First-principles data

Compound & Symmetry & System & experimental value & Functional & Result \\
\hline
cubic antiperovskite Ca3BiN & - & Va_N^{0}, N-rich growth conditions & - & DFT (r2SCAN) & formation energy 3.16 eV \\
orthorhombic Na2AuSb & #63 & - & - & r2SCAN+rVV10 & calculated density 6.03 g/cc; atomisation energy per atom 2.73 eV/atom \\
MgGa2SiN4 & I-42m & (102) surface & - & DFT (r2SCAN) & surface energy per unit area 2.19 J m-2 \\
Zr2Cu & I4/mmm & - & formation enthalpy = -32.85 kJ/mol (high-temperature calorimetry) & r2SCAN+rVV10 & ΔEf -0.12 eV/atom \\
CuMg2GaS4 & I-42m & - & - & a hybrid's calculation of manganese's light (HSE06 ΔSCF on r2SCAN+U's structure, scaled to measurement) & Mn²⁺ photoluminescence (PL) energy 2.089 eV \\
orthorhombic La3Cu4Ge4 & #71 & (1 0 7) facet & - & DFT (r2SCAN) & work function Φ 3.62 eV \\
orthorhombic SmPdSn & #62 & - & - & DFT (r2SCAN) & calculated density 9.09 g/cc; formation energy ΔEcp relative to the most competing phases -89 meV/atom; electronic DOS g(EF) 0.54 per eV per atom \\
monoclinic AgIn5Te8 & #5 & - & AgIn5Te8 (P-42m): formation enthalpy = -507 kJ/mol, or -0.375 eV per atom (at 298 K, by electromotive force measurements) & r2SCAN+rVV10 & ΔEf -0.40 eV/atom \\
cubic Cu7Be & #225 & - & - & DFT (r2SCAN) & ΔEf 0.01 eV/atom \\
tetragonal TiNbIr2 & #123 & - & - & DFT (r2SCAN) & ΔEf -0.70 eV/atom \\
Tl2InGaTe4 & I-42m & - & - & r2SCAN+rVV10 & ΔEf -0.46 eV/atom \\
weberite Pb2Sb2O7 & #46 & - & - & DFT (r2SCAN) & ΔEf -1.50 eV/atom \\